First-principles data

monoclinic V₂S₅ (vanadium(V) sulfide) (C2/c), cell parameters taken from Ta₂S₅
functional: GGA-PBEsol
minimum optical phonon frequency ω_min at the Γ point (imaginary modes negative): 60.84 1/cm

tetragonal Mg₂PbGeP₄ (I4̄)
functional: GGA-PBEsol
remark: without LO-TO splitting
maximum zone-center phonon frequency (no LO-TO splitting): 374 1/cm

Ti2FeB6 (R-3m)
functional: PET-OMat-S (machine-learned potential)
GH: 186.4 GPa
Young's modulus E in the Hill approximation: 444.1 GPa
elastic stiffness c11: 551.5 GPa
elastic stiffness c12: 121.0 GPa
elastic stiffness c13: 107.4 GPa
elastic stiffness c33: 407.0 GPa

BaVN3 (Cmcm)
functional: HSE
remark: without LO-TO splitting
maximum zone-center phonon frequency (no LO-TO splitting): 1201 1/cm

Cu2Ga2S3Te (P3m1)
functional: LDA
atomic volume: 19.8 Å^3/atom

tetragonal ordered In₀.₅Al₀.₅P₀.₅As₀.₅ (P4̄m2)
functional: r²SCAN
remark: without LO-TO splitting
maximum zone-center phonon frequency (no LO-TO splitting): 411 1/cm

orthorhombic Ta₃W (Immm)
functional: AM05
mean density of states in a window of roughly ±0.2 eV centred on EF: 0.927 states/eV per atom
Fermi velocity averaged over the Fermi surface: 5.164 10⁵ m/s

Ag2CdSnSe2Te2 (Fmm2)
functional: OFR2
remark: doubtful: it includes the strain energy of another functional's geometry
enthalpy of formation: -0.27 eV per atom

trigonal Ga₂Al₂N₃P (P3m1), cell parameters taken from In₂Al₂N₃P
functional: HSE
remark: without LO-TO splitting
maximum zone-center phonon frequency (no LO-TO splitting): 636 1/cm

Ta2O5 (Cmmm), +2% biaxial strain in the (001) plane, other dimensions held
functional: r²SCAN
calculated energy band gap: 2.62 eV
experimental value: unstrained Ta2O5 (phase not stated): band gap 4.0 eV

Z phase (TaCrN), (001) in-plane biaxial strain of +1.5%
functional: PBEsol+DMFT
maximum long-time d-shell magnetic moment in the paramagnetic phase: 0.152 μB
largest instantaneous d-shell magnetic moment: 1.892 μB
quasiparticle mass renormalization: 1.204

TiAl3 (P63/mmc)
functional: r²SCAN
remark: without LO-TO splitting
maximum zone-center phonon frequency (no LO-TO splitting): 369 1/cm

monoclinic ordered SrZr₀.₅Ti₀.₅O₃ (Pm)
functional: PBEsol+DMFT
maximum long-time d-shell magnetic moment in the paramagnetic phase: 0.047 μB
largest instantaneous d-shell magnetic moment: 1.200 μB

hexagonal Ti₄AuC₂Sb (P6̄m2)
functional: GGA-PBEsol
minimum optical phonon frequency ω_min at the Γ point (imaginary modes negative): 62.29 1/cm
phonon contribution to the basal-plane electrical resistivity at 300 K: 31.47 μΩ·cm
phonon-induced electrical resistivity in the c direction at 300 K: 49.23 μΩ·cm
electron-phonon coupling strength λ: 0.491
electron mean free path at 300 K: 4.923 nm

rhombohedral AgAlS₂ (silver thioaluminate) (R3̄m), (0001)-plane biaxial strain: +2%, cell clamped out of plane
functional: r²SCAN
calculated energy band gap: 2.27 eV
experimental value: AgAlS2 (I-42d): band gap 3.19 eV (the energy of the direct band-edge exciton, at 300 K, by thermoreflectance spectroscopy, on a single crystal)

MoIr3 (P63/mmc), +2.4% biaxial strain in the (11-20) plane, other dimensions held
functional: GGA-PBEsol
minimum optical phonon frequency ω_min at the Γ point (imaginary modes negative): 94.79 1/cm